GGA-PBEsol run on chalcopyrite CuGaSe2 [I-42d] (remark: without LO-TO splitting) finished: highest phonon wavenumber at q = 0 (without LO–TO splitting) = 244 cm^-1 [experiment: highest zone-centre phonon 273 cm⁻¹ (chalcopyrite, single crystal, E mode, Raman)]
r²SCAN run on BrCl3Cs2I2Sn [#42] (remark: without LO-TO splitting) finished: highest phonon wavenumber at q = 0 (without LO–TO splitting) = 278 cm^-1
PET-MAD-S 1.6 (machine-learned potential) run on Br8HfTh [#119], at the lattice parameters of HfThCl8 (remark: without LO-TO splitting) finished: highest phonon wavenumber at q = 0 (without LO–TO splitting) = 285 cm^-1
PET-OMat-S+D3(BJ) (machine-learned potential) run on In5PSb4 [I-4] (remark: without LO-TO splitting) finished: highest phonon wavenumber at q = 0 (without LO–TO splitting) = 294 cm^-1
r²SCAN run on CuIrMgZr [#216] (remark: without LO-TO splitting) finished: highest phonon wavenumber at q = 0 (without LO–TO splitting) = 289 cm^-1
r²SCAN run on ordered GaP0.2As0.4Sb0.4 [#44] (remark: without LO-TO splitting) finished: highest phonon wavenumber at q = 0 (without LO–TO splitting) = 336 cm^-1
r²SCAN run on CoCu4Mg2Pt [#139] (remark: not the ground state; without LO-TO splitting) finished: highest phonon wavenumber at q = 0 (without LO–TO splitting) = 331 cm^-1
PET-MAD-S 1.6 (machine-learned potential) run on Zr5RuAl4 [P4/mmm] (remark: without LO-TO splitting) finished: highest phonon wavenumber at q = 0 (without LO–TO splitting) = 305 cm^-1
GGA-PBEsol run on CuAu2Zn [P4mm] (remark: without LO-TO splitting) finished: highest phonon wavenumber at q = 0 (without LO–TO splitting) = 188 cm^-1
HSE06 run on VPd7 [I4/mmm] (remark: without LO-TO splitting) finished: highest phonon wavenumber at q = 0 (without LO–TO splitting) = 238 cm^-1
SevenNet-l3i5 (machine-learned potential) run on CaNZn [#131] (remark: without LO-TO splitting) finished: highest phonon wavenumber at q = 0 (without LO–TO splitting) = 558 cm^-1
GGA-PBEsol run on ordered In0.5Ga0.5Sb [#31] (remark: without LO-TO splitting) finished: highest phonon wavenumber at q = 0 (without LO–TO splitting) = 209 cm^-1
GGA-PBEsol run on chalcopyrite CdSnP2 [I-42d] (remark: without LO-TO splitting) finished: highest phonon wavenumber at q = 0 (without LO–TO splitting) = 339 cm^-1
r²SCAN run on MnP-type PdSi [Pnma] (remark: without LO-TO splitting) finished: highest phonon wavenumber at q = 0 (without LO–TO splitting) = 378 cm^-1
MACE-MPA-0 (machine-learned potential) run on Ba2Au4ZnGaIn2 [C222] (remark: without LO-TO splitting) finished: highest phonon wavenumber at q = 0 (without LO–TO splitting) = 135 cm^-1
r²SCAN run on Co4HfPt [#216] (remark: without LO-TO splitting) finished: highest phonon wavenumber at q = 0 (without LO–TO splitting) = 269 cm^-1
r²SCAN run on NTi [#216] (remark: without LO-TO splitting) finished: highest phonon wavenumber at q = 0 (without LO–TO splitting) = 562 cm^-1
HSE06 run on AgBaMg2Zn [#107] (remark: without LO-TO splitting) finished: highest phonon wavenumber at q = 0 (without LO–TO splitting) = 205 cm^-1
HSE06 run on Al4PbSSb4 [#160], at the lattice parameters of CdAl4Sb4S (remark: without LO-TO splitting) finished: highest phonon wavenumber at q = 0 (without LO–TO splitting) = 460 cm^-1
LDA run on NaRhSe2 [#166], at the lattice parameters of NaRhS2 (remark: without LO-TO splitting) finished: highest phonon wavenumber at q = 0 (without LO–TO splitting) = 288 cm^-1
GGA-PBEsol run on As2NiPdZn2 [#115], -1.5% [100] uniaxial strain (remark: without LO-TO splitting) finished: highest phonon wavenumber at q = 0 (without LO–TO splitting) = 240 cm^-1
r²SCAN run on AgAlMg2Te4 [#121] (remark: without LO-TO splitting) finished: highest phonon wavenumber at q = 0 (without LO–TO splitting) = 307 cm^-1
GGA-PBEsol run on In6N4PSb [#156] (remark: without LO-TO splitting) finished: highest phonon wavenumber at q = 0 (without LO–TO splitting) = 549 cm^-1
GGA-PBEsol run on wurtzite HgSe (remark: without LO-TO splitting) finished: highest phonon wavenumber at q = 0 (without LO–TO splitting) = 176 cm^-1 [experiment: HgSe (F-43m): highest zone-centre phonon 133 cm⁻¹ (90 K, Raman scattering)]